Computed values

C$_{2}$CuNa (P4/mmm, no. 123) was studied in HISS, where its calculated electronic band gap equals 2.57 eV.

A sheet of CoITe was studied in hybrid DFT (HSE06), where its vacuum work function equals 5.10 eV.

Within DFT (PBEsol), CaGe$_{4}$MgO$_{10}$ (Pmc2$_{1}$, no. 26) is found to have a ΔE$_{mix}$ vs. Pbam CaGe$_{2}$O$_{5}$ and Pbam MgGe$_{2}$O$_{5}$ of 7.061 meV atom⁻¹.

CoIrTa$_{4}$ (P4/mcc, no. 124) was studied in HISS, where its electronic density of states near the Fermi level (within about 0.4 eV) equals 0.623 states/eV per atom.

Within MACE-MPA-0 (machine-learned potential), NOSbTh$_{2}$ (I$\bar{4}$m2, no. 119) (remark: without LO-TO splitting) is found to have a top zone-centre optical mode of 424 cm-1.

Li incorporated on the Pt sublattice (Li$_{\mathrm{Pt}}$) (site 2 of 2) in D024 Pt$_{3}$Ti (1 of 24 replaced) was studied in DFT (r2SCAN), where its substitutional energy equals 0.15 eV.

Within DFT (r2SCAN), Si incorporated on the Mn sublattice (Si$_{\mathrm{Mn}}$) (next to 6 Al and 6 Mn) in γ2-Al$_{8}$Mn$_{5}$ (1 of 10 replaced) is found to have a unit cell dimension a of 13.00 Å, a lattice constant c of 7.695 Å, an average distance from the dopant site to its 12 nearest neighbors of 2.616 Å and a relative change in volume per atom of 1.407 %.

Na incorporated on the Mo sublattice (Na$_{\mathrm{Mo}}$) in WC-type MoN (1 of 27 replaced) was studied in hybrid DFT (HSE06) (remark: doubtful), where its substitutional energy equals -0.98 eV.

Co$_{3}$Mn$_{2}$Ni$_{2}$Pt (Cmmm, no. 65) was studied in DFT (PBEsol), where its formation energy per atom equals -0.03 eV atom⁻¹.

MoNi$_{2}$ (P6/mmm, no. 191) was studied in r2SCAN+rVV10, where its mean atomic volume equals 11.9 Å3/atom.

Within PET-OMAD-S (machine-learned potential), a neutral Ge-site vacancy (V$_{\mathrm{Ge}}$) (site 2 of 2) in BaGe$_{2}$LaRu$_{2}$ (P4mm, no. 99) (supercell size: 24 atoms, reference: pure elements) is found to have a formation enthalpy of 3.38 eV.

Within hybrid DFT (HSE06), Se incorporated on the O sublattice (Se$_{\mathrm{O}}$) (6-fold site) in Ba$_{4}$Ir$_{2}$O$_{9}$ (P$\bar{3}$m1, no. 164) (1 of 18 replaced) (remark: doubtful) is found to have a substitutional energy of 2.58 eV.

Within DFT (r2SCAN), SrLa2Cu4Ag2 (Amm2) is found to have an electronic density of states near the Fermi level (within about 0.4 eV) of 0.596 states/eV per atom and a ΔE$_{mix}$ vs. P6/mmm SrLa$_{2}$Cu$_{6}$ and P6/mmm SrLa$_{2}$Ag$_{6}$ of 14.28 meV atom⁻¹.

The (100) surface plane of AgSr$_{8}$ (I4/mmm, no. 139) (13.7 Å slab) was studied in DFT (PBEsol), where its electronic density of states near the Fermi level (within about 0.2 eV) equals 1.270 states/eV per atom.

Within DFT (PBEsol), the (0001) surface plane of Pt$_{3}$V (P6$_{3}$/mmc, no. 194) (4.5 Å slab) is found to have a net spin moment of 0.02 μB per atom.

Zr incorporated on the La sublattice (Zr$_{\mathrm{La}}$) in F$_{3}$La (P6$_{3}$/m, no. 176) (1 of 12 replaced) was studied in DFT (r2SCAN), where its unit cell dimension a equals 6.245 Å, its lattice constant c equals 3.828 Å, its average distance from the dopant site to its 9 nearest neighbors equals 2.315 Å and its relative change in volume per atom equals -2.007 %.

The (11$\bar{2}$0) surface plane of Hf$_{2}$NiPtSi$_{2}$ (R3m, no. 160) (10.4 Å slab) was studied in DFT-LDA, where its electron affinity equals 4.29 eV.

Within DFT (PBEsol), the (101) surface plane of Au$_{4}$Nb (I4/mmm, no. 139) (5.7 Å slab) is found to have an electronic density of states near the Fermi level (within about 0.2 eV) of 0.502 states/eV per atom.

Ti incorporated on the Ta sublattice (Ti$_{\mathrm{Ta}}$) in AlB2-type B$_{2}$Ta (1 of 8 replaced) was studied in hybrid DFT (HSE06), where its electronic density of states near the Fermi level (within about 0.4 eV) equals 0.262 states/eV per atom.

Within DFT (PBEsol), CoIn$_{2}$ (I4/mcm, no. 140) is found to have an electronic density of states near the Fermi level (within about 0.2 eV) of 0.733 states/eV per atom, an isotropic shear modulus μ (Hill approximation) of 46.84 GPa, an isotropic Young's modulus in the Voigt–Reuss–Hill (VRH) scheme of 108.5 GPa, an elastic stiffness constant C$_{11}$ of 135.7 GPa, an elastic stiffness constant C$_{12}$ of 63.38 GPa and an elastic stiffness constant C$_{13}$ of 10.78 GPa.

A neutral Se-site vacancy (V$_{\mathrm{Se}}$) (site 2 of 9) in Hf$_{4}$SSe$_{9}$Ta (P1, no. 1) (supercell size: 30 atoms, reference: pure elements) was studied in HSE06+D3(BJ) (remark: doubtful: it includes the strain energy of another functional's geometry), where its formation enthalpy equals 3.86 eV.

Al$_{2}$Ga$_{2}$PSb$_{3}$ (Pmm2, no. 25) was studied in DFT (r2SCAN), where its incompressibility equals 61 GPa.

Bi incorporated on the Te sublattice (Bi$_{\mathrm{Te}}$) (site 4 of 4) in Pb$_{7}$SSe$_{2}$Te$_{4}$ (P1, no. 1) (1 of 8 replaced) was studied in hybrid DFT (HSE06) (remark: doubtful: it includes the strain energy of another functional's geometry), where its substitutional energy equals 1.78 eV.

The (11-20) surface of Ba2PtSi (R3m) (4.3 Å film) was studied in DFT (PBEsol) (remark: doubtful), where its electronic density of states near the Fermi level (within about 0.2 eV) equals 1.069 states/eV per atom.

CdSe$_{2}$TeZn$_{2}$ (P3m1, no. 156) was studied in hybrid DFT (HSE06), where its calculated electronic band gap equals 1.45 eV.

Within GFN1-xTB (tight binding), GeSi$_{13}$ (Cm, no. 8) is found to have a calculated width of the largest electronic gap close to E$_{F}$ of 0.375 eV and a calculated E$_{LUMO}$ − E$_{HOMO}$ of 0.375 eV.

Cd$_{3}$S$_{2}$Te (P6$_{3}$mc, no. 186) was studied in PET-OMAD-S (machine-learned potential), where its formation energy per atom equals -0.51 eV atom⁻¹.

As measured, B3BiO6 (C2) has a volume of 11.13 Å³/atom (diffraction). α-B$_{3}$BiO$_{6}$ was studied in DFT (PBEsol), where its mean atomic volume equals 11.6 Å3/atom.

Within DFT (r2SCAN), C incorporated on the N sublattice (C$_{\mathrm{N}}$) (site 2 of 3) in Hf$_{3}$N$_{6}$TiZr$_{2}$ (P$\bar{3}$m1, no. 164) (1 of 24 replaced) is found to have an electronic density of states near the Fermi level (within about 0.4 eV) of 0.316 states/eV per atom.

Within BEEF-vdW, the (100) surface of Sc3Pd7 (C2/m) (21.1 Å film) (remark: doubtful: it includes the strain energy of another functional's geometry) is found to have an E$_{surf}$ of 1.41 J m⁻².

A neutral O interstitial (O$_{\mathrm{i}}$) in Ge$_{2}$MgO$_{7}$Zr (C2, no. 5) (supercell size: 33 atoms) was studied in hybrid DFT (HSE06), where its maximum displacement of a host atom from its unrelaxed position equals 0.272 Å.

CoPd$_{2}$ (Immm, no. 71) was studied in PBEsol+SOC, where its net spin moment equals 0.88 μB per atom.